{"formula": "pyrite-type nickel disulfide", "sg": "#205", "observed": "thermal conductivity 6.7 W/(m K) (polycrystal, 300 K, PPMS thermal transport option)", "xc": "DFT-r2SCAN", "remark": "without scattering by spins", "r2SCAN phonon thermal conductivity in the a direction at 300 K from Boltzmann transport theory [W/(m K)]": 10.67, "κ_ph(300 K) parallel to b from the Peierls–Boltzmann equation at the r²SCAN level [W/(m K)]": 10.67, "lattice thermal conductivity along the c axis at 300 K (BTE, r2SCAN) [W/(m K)]": 10.67, "isotopically pure average lattice thermal conductivity at 300 K (r2SCAN, BTE) [W/(m K)]": 11.03, "lattice thermal conductivity along the most conductive direction at 300 K (BTE, r2SCAN) [W/(m K)]": 10.67}
{"formula": "AsBaGeSbSn", "sg": "#160", "xc": "DFT-HSE06", "ΔH_f [eV/atom]": -0.5}
{"formula": "BiSiTe3", "sg": "#148", "xc": "Meep, on r²SCAN with the gap of HSE06", "extinction ratio of the wire grid at 365 nm [dB]": 40.3, "optical transmission through the wire-grid polarizer (WGP) at 365 nm [%]": 66}
{"formula": "BiInLaSb", "sg": "#12", "case": "(311) face", "xc": "r²SCAN+rVV10", "vacuum work function [eV]": 4.0}
{"formula": "silver antimonate", "sg": "#227", "observed": "band gap 2.3 eV (powder, spectroscopic ellipsometry)", "xc": "DFT-HSE06", "computed energy band gap [eV]": 2.1}
{"formula": "N5Ti3", "sg": "#123", "xc": "DFT-r2SCAN", "mass density [g cm⁻³]": 4.24, "energy relative to the most stable decomposition products [meV/atom]": 132, "cohesive energy E_c [eV/atom]": 6.11, "DOS(E_F) [per eV per atom]": 0.43}
{"formula": "CRe2SiY", "sg": "#63", "case": "(110) face", "xc": "DFT-r2SCAN", "vacuum work function [eV]": 3.6}
{"formula": "O47Sn24", "sg": "#38", "case": "spin polarisation off", "xc": "DFT-r2SCAN", "ΔH_f [eV/atom]": -1.8}
{"formula": "hafnium trisulfide", "sg": "#11", "case": "temperature: 300", "xc": "HSE06+D3", "κ_ph at 300 K along the most thermally conductive direction, from the BTE at the HSE06 level [W/(m K)]": 26.23, "direction-averaged LTC in the isotopically pure limit at 300 K (phonon BTE at the HSE06 level) [W/(m K)]": 14.24, "τ_4ph⁻¹/τ_tot⁻¹ for heat-carrying phonons at T = 300 K (HSE06, Boltzmann equation) [%]": 8.0, "mean free path above which phonons carry half of the heat at 300 K (Boltzmann transport, HSE06) [nm]": 81.0, "lattice thermal conductivity along the a axis at 300 K from the Boltzmann transport equation with HSE06 [W/(m K)]": 13.81, "b-axis lattice thermal conductivity at 300 K (HSE06, phonon BTE) [W/(m K)]": 26.23}
{"formula": "Fe3Si2Ti", "sg": "#164", "case": "(11-20) face, spin polarisation off", "xc": "DFT-r2SCAN", "specific surface energy [J/m2]": 2.8}
{"formula": "Pt3Rb4S5", "sg": "#69", "xc": "DFT-r2SCAN", "shear modulus G [GPa]": 13, "Young's modulus (Y) [GPa]": 34}
{"formula": "AlOs4Zr3", "sg": "#166", "xc": "DFT-r2SCAN", "remark": "with spin-orbit coupling", "energy relative to the most stable decomposition products [meV/atom]": 35}
{"formula": "S12TaTcW4", "sg": "#59", "xc": "r²SCAN with independent particles and HSE06's gap, where absorption reaches 1 per μm", "remark": "by direct transitions alone, 0.83 eV above the indirect gap", "absorption onset (α = 1 μm⁻¹) [eV]": 1.90}
{"formula": "Ba2HgO4", "sg": "I4/mmm", "xc": "DFT-r2SCAN", "mass density [g cm⁻³]": 7.43, "energy relative to the most stable decomposition products [meV/atom]": 154, "cohesive energy E_c [eV/atom]": 4.01, "DOS(E_F) [per eV per atom]": 0.13}
{"formula": "Cu3Ga", "sg": "#194", "case": "(30-31) face", "xc": "DFT-r2SCAN", "specific surface energy [J/m2]": 1.4}
{"formula": "gold monosulfide", "sg": "#12", "case": "temperature: 600, bands: hse06, carriers: holes, doping: 19", "xc": "AMSET without the carriers' screening of phonons (r²SCAN's bands fitted to HSE06's, with spin-orbit coupling)", "hole mobility at 600 K (AMSET) [cm² V⁻¹ s⁻¹]": 96, "AMSET hole mobility along the second-best axis at 600 K [cm² V⁻¹ s⁻¹]": 99, "fraction of hole scattering due to polar phonons in the pure crystal at 600 K [%]": 56, "Fröhlich scattering rate for holes in the pristine material at 600 K [per ps]": 14.9, "hole mobility at p = 10¹⁹ cm⁻³ and 600 K (AMSET) [cm² V⁻¹ s⁻¹]": 52, "hole conductivity σ_p from AMSET (10¹⁹ holes/cm³, 600 K) [S/cm]": 83}
{"formula": "tantalum triselenide", "sg": "#11", "case": "wavelength: 633, thickness: 10", "xc": "r²SCAN, from the optical spectrum", "ω_p,intra [eV]": 0.97}
{"formula": "beta″-Al3Mg", "xc": "DFT-r2SCAN", "K_0 [GPa]": 75}
{"formula": "tantalum trichloride", "sg": "#189", "observed": "TaCl3 (phase not stated): density 5.03 g/cm³ (293 K)", "xc": "r²SCAN+rVV10", "mass density [g cm⁻³]": 4.88, "cohesive energy E_c [eV/atom]": 4.44}
{"formula": "Al2As5CuSi2", "sg": "#5", "xc": "DD-RSH-CAM with spin-orbit coupling", "computed energy band gap [eV]": 1.0}
{"formula": "Co4GaMnSiV", "sg": "#109", "xc": "DFT-r2SCAN", "ΔH_f [eV/atom]": -0.4}
{"formula": "CoZn3", "sg": "#194", "xc": "DFT-r2SCAN", "K_0 [GPa]": 118}
{"formula": "CuPt2TiO7", "sg": "P-1", "case": "temperature: 300", "xc": "Boltzmann equation in r²SCAN+U", "average frequency-normalised phonon broadening at 300 K from r2SCAN+U Boltzmann transport calculations [%]": 1.20, "κ_C/(κ_P + κ_C) at T = 300 K (r2SCAN+U phonon BTE) [%]": 3.00}
{"formula": "GaO8TaZr2", "sg": "#2", "xc": "DFT-r2SCAN", "K_0 [GPa]": 200}